B1 NdS: theory against experiment

Volume
- calculated, PBE+U: 23.7 Å³/atom
- calculated, r2SCAN meta-GGA: 24.04 Å³/atom
- calculated, PET-OMat-S (machine-learned potential): 23.79 Å³/atom
- calculated, PBEsol+U: 22.8 Å³/atom
- calculated, CHGNet 0.3.0 (machine-learned potential): 23.79 Å³/atom
- calculated, MACE-MPA-0 (machine-learned potential): 23.81 Å³/atom
- calculated, DFT (PBE): 24.18 Å³/atom
- calculated, SCAN: 23.79 Å³/atom
- expt.: 22.92 Å³/atom (diffraction)
- expt.: 23.33 Å³/atom (diffraction)
- expt.: 23.16 Å³/atom (diffraction)
- expt.: 23.03 Å³/atom (diffraction)